When MgMn2Rh2P4 (Cmcm, orthorhombic) is calculated with r²SCAN+rVV10, the maximum local moment m_max is 3.79 μ_B, the magnetization is 0.00 T, the Fermi-level spin polarization magnitude is 0.00 % and the energy change from FM to the most stable non-FM ordering is -74 meV per magnetic atom.
When LaCuO3 (Fd-3m, cubic) is calculated with r²SCAN+U, the maximum local moment m_max is 0.81 μ_B, the magnetization is 0.00 T, the Fermi-level spin polarization magnitude is 0.00 % and the energy change from FM to the most stable non-FM ordering is -73 meV per magnetic atom.
When Ni3Ga2Ge (P212121, orthorhombic) is calculated with DFT (r2SCAN), the formation energy from the elements is -0.3 eV per atom.
When Cr7Ge (P21/m, monoclinic) is calculated with DFT (r2SCAN), the magnetic moment per atom is 0.0 μ_B/atom.
When Sb2SiS6 (Fdd2, orthorhombic) is calculated with DFT (r2SCAN), the magnetic moment per atom is 0.0 μ_B/atom.
When Al3Si (P21/m, monoclinic) is calculated with DFT (r2SCAN), the V/N is 18 Å³ per atom.
When Ti4Ru3Cu3 (P21/m, monoclinic) is calculated with DFT (r2SCAN), the crystallographic density Dx is 8.29 g cm⁻³, the energy above the convex hull of competing phases is 23 meV atom⁻¹, the cohesive energy Ec is 5.45 eV per atom and the DOS(EF) is 0.40 per eV per atom.
When TiW2O7 (C2/c, monoclinic) is calculated with HSE06+D3, the maximum local moment m_max is 0.39 μ_B and the magnetization is 0.21 T.
We ran DFT (r2SCAN) on CuZr2MoN4 (P63/mmc, hexagonal) and found that its crystallographic density Dx is 6.62 g cm⁻³, its energy above the convex hull of competing phases is 291 meV atom⁻¹, its cohesive energy Ec is 5.93 eV per atom and its DOS(EF) is 0.55 per eV per atom.
When Y4MnN5 (Immm, orthorhombic) is calculated with DFT (r2SCAN), the formation energy from the elements is -1.6 eV per atom.
When LaY2H6 (I4/mmm, tetragonal) is calculated with DFT (r2SCAN), the bulk modulus B0 is 77 GPa.
As measured, HfO2 (monoclinic, P21/c) has a cohesive energy of 7.6959 eV per atom (0 K). As measured, HfO2 (tetragonal, P42/nmc) has a density of 10 g/cm³. We ran DFT (r2SCAN) on hafnia (HfO2) (P-3m1, trigonal) (spin polarisation off) and found that its crystallographic density Dx is 8.00 g cm⁻³ and its cohesive energy Ec is 7.52 eV per atom.
When RbAu (Pm-3m) is measured, the volume is 34.64 Å³/atom (diffraction). When rubidium auride (RbAu) (Cmcm, orthorhombic) is calculated with DFT (r2SCAN), the V/N is 36 Å³ per atom.
When chalcopyrite BeCN2 is calculated with AFQMC on cohesion (against r²SCAN), the AFQMC correction to the cohesive energy is -0.03 eV per atom.
When Sc16RuGa6Al9 (I4/mmm) is calculated with DFT (r2SCAN), the bulk modulus B0 is 87 GPa.
When Zr2CrGe2 (P4/mbm, tetragonal) (double counting: fixed, bands: r2scan, kelvin: 600) is calculated with r²SCAN+DMFT at 600 K with a fixed double counting, the magnetic-ion character at the poorer band edge in DMFT, set to 0 if gapless or if a wide band determines the gap is 0.00 %.
We ran r²SCAN+rVV10 on SnReCl6 (P-31c, trigonal) and found that its V/N is 28 Å³ per atom.
When Zr2Nb3Fe7 (P-3m1, trigonal) (double counting: fixed, bands: pbesol, kelvin: 600) is calculated with PBEsol+DMFT at 600 K with a fixed double counting, the magnetic-ion character at the poorer band edge in DMFT, set to 0 if gapless or if a wide band determines the gap is 0.00 %.
When BaSc2Sn3 (I4/mmm) is calculated with DFT (r2SCAN) (remark: the magnetic order is undecided), the magnetic moment per atom is 0.0 μ_B/atom.
We ran r²SCAN+rVV10 on MgSnSe (P4/nmm) and found that its V/N is 23 Å³ per atom.
We ran DFT (r2SCAN) on Ti5Fe2SiC5 (P4/mmm, tetragonal) and found that its maximum local moment m_max is 2.05 μ_B, its magnetization is 0.00 T, its Fermi-level spin polarization magnitude is 0.00 % and its energy change from FM to the most stable non-FM ordering is -109 meV per magnetic atom.
We ran DFT (r2SCAN) on Cu3Au-type MnPd3 and found that its crystallographic density Dx is 10.46 g cm⁻³, its energy above the convex hull of competing phases is -1 meV atom⁻¹, its cohesive energy Ec is 4.24 eV per atom and its DOS(EF) is 0.79 per eV per atom.
When SnMo2O5 (C2/c, monoclinic) is calculated with r²SCAN+rVV10, the V/N is 12 Å³ per atom.
We ran DFT (r2SCAN) on SrZn3O4 (Pmn21, orthorhombic) and found that its crystallographic density Dx is 5.30 g cm⁻³ and its cohesive energy Ec is 4.13 eV per atom.
We ran r²SCAN+rVV10 on Ge3MoSe6 (P-1, triclinic) and found that its crystallographic density Dx is 5.11 g cm⁻³, its energy above the convex hull of competing phases is 24 meV atom⁻¹ and its cohesive energy Ec is 3.83 eV per atom.
When CaCr2Te4 (Fd-3m) is calculated with hybrid DFT (HSE06), the calculated direct band gap is 1.41 eV.
When tantalum dinitride (TaN2) (Immm, orthorhombic) is calculated with DFT (r2SCAN), the V/N is 12 Å³ per atom.
When the (211) surface plane of CuAl2-type dimanganese boride is calculated with DFT (r2SCAN), the work function Φ is 4.7 eV.
We ran DFT (r2SCAN) on CaTi2CN2 (P-3m1, trigonal) and found that its crystallographic density Dx is 4.41 g cm⁻³, its energy above the convex hull of competing phases is 61 meV atom⁻¹, its cohesive energy Ec is 6.15 eV per atom and its DOS(EF) is 0.10 per eV per atom.
When Al3Sn2F17 (C2/m) is calculated with DFT (r2SCAN), the mean discharge potential against lithium with a lower cut-off of 1.5 V is 3.15 V, the Li storage capacity down to 1.5 V is 334 mAh/g and the relative volume change upon reaction with lithium down to 1.5 V is 34 %.
We ran r²SCAN+rVV10 on WZn3As4 (P-43m, cubic) and found that its V/N is 23 Å³ per atom.
In the lab, NiFe2O4 (Fd-3m) shows an ordered moment of 4.73 μB (for Fe, octahedral site, neutron diffraction). In the lab, NiFe2O4 (spinel, Fd-3m) shows a saturation magnetisation of 0.339 T (298 K). When NiFe2O4 (Pmma) is calculated with r²SCAN+U, the maximum local moment m_max is 3.87 μ_B, the magnetization is 0.00 T and the energy change from FM to the most stable non-FM ordering is -199.9 meV per magnetic atom.